DFT results

Crystal & Space group & Case & measured & Functional & Remark & Highest zone-center phonon frequency [cm-1] \\
\hline
tetragonal LaGa$_6$Al & P4/mmm & - & - & HSE & without LO-TO splitting & 288 \\
trigonal RbNaZn$_2$As$_2$ & P$\bar{3}$m1 & - & - & PET-OMat-S (machine-learned potential) & without LO-TO splitting & 230 \\
Ba4MgAl & P4/mmm & on the lattice of Ba4MgIn & - & r²SCAN & without LO-TO splitting & 160 \\
rhombohedral InSiP & R3m & - & - & r²SCAN & without LO-TO splitting & 468 \\
white P & P-1 & at 1 GPa & P (orthorhombic A17 black phosphorus, Cmce) at ambient pressure: highest zone-centre phonon 467 cm⁻¹ (Raman) & PET-MAD-S 1.6+D3(BJ) (machine-learned potential) & without LO-TO splitting & 625 \\
monoclinic Rb$_4$RuO$_4$ & C2/m & +2.25% shear strain between [100] and [010] & - & HSE & without LO-TO splitting & 717 \\
tetragonal Y$_2$RuZn & P4/mmm & - & - & HSE & without LO-TO splitting & 204 \\
hexagonal V$_2$GeN & P6$_3$/mmc & on the lattice of Ti2GeN & - & GGA-PBEsol & without LO-TO splitting & 567 \\
Pt2AuMg3 & P4/mmm & at 3 GPa & - & GGA-PBEsol & without LO-TO splitting & 330 \\
trigonal RbAgPbF$_6$ & P312 & on the lattice of CsAgPbF6 & - & GGA-PBEsol & without LO-TO splitting & 455 \\
rhombohedral MnAlH$_6$ & R$\bar{3}$ & - & - & HSE03 & doubtful: it relaxed to a cell whose proportions differ from the given one's by over 8%; without LO-TO splitting & 1914 \\
orthorhombic NbW$_2$C & Cmcm & - & - & r²SCAN & without LO-TO splitting & 523 \\